Formula; Space group; Case; lab value; Theory; Result
Li₂O₅Si₂; #37; -; volume = 11.23 Å³/atom (293 K, diffraction); HSE; V/N 11 Å³/atom
benjaminite (Ag₃Bi₇S₁₂); -; -; -; HSE; calculated E_g (direct) 1.13 eV
AgBi₂ClSe₃; #11; -; -; r2SCAN+rVV10; calculated band-gap energy 0.7 eV
L21 AlCu₂Ti; -; -; -; revTPSS; calculated band-gap energy 0.0 eV
CDy₆In₂; #225; -; -; Meep, on r2SCAN; "extinction ratio of the wire-grid polariser at a wavelength of 365 nm 21.2 dB; wire-grid transmittance T at λ = 365 nm 65 %"
BiCa₂O₆V; #36; -; -; r²SCAN; "shear modulus of elasticity 32 GPa; Young's modulus E 82 GPa"
Bi₃O₆Y; #148; (101̄1) surface plane; -; r²SCAN; γ_surf 0.5 J m-2
Cd2Ge2As3P; C2; -; -; r2SCAN+rVV10; net spin moment 0.0 μB/atom
InPSeZn; #160; -; -; r2SCAN+rVV10; E_form -0.6 eV/atom
MnZrO3; R3c; -; -; r2SCAN, with HSE06's ε∞; static ε_r 24
N₂TmZr; #166; -; -; r²SCAN; incompressibility 228 GPa
BaCu₂Se₄Sn; #40; -; -; r2SCAN's bands fitted to HSE06's (with spin-orbit coupling); bandgap of the input band structure (HSE06 with SOC) 1.50 eV
Hf2NbAl; Cmcm; (041) surface; -; r²SCAN; γ_surf 2.1 J m-2
Ba2CuSn3; Fmmm; -; -; r2SCAN+rVV10; "density 5.97 g cm⁻³; ΔE vs. competing phases 8 meV atom⁻¹; cohesion energy 3.81 eV/atom; DOS(E_F) 0.21 per eV per atom"
AlV₄W₃; #47; wavelength: 633, thickness: 10; -; GGA-PBEsol; a* − b* -2.5
KNbO₃; #221; -; density = 4.634 g/cm³ (cubic perovskite, calculated from crystal structure); B3LYP; "calculated E_g (direct) 3.85 eV; calculated band gap with SOC 3.12 eV; density 4.62 g cm⁻³; ΔE vs. competing phases 18 meV atom⁻¹"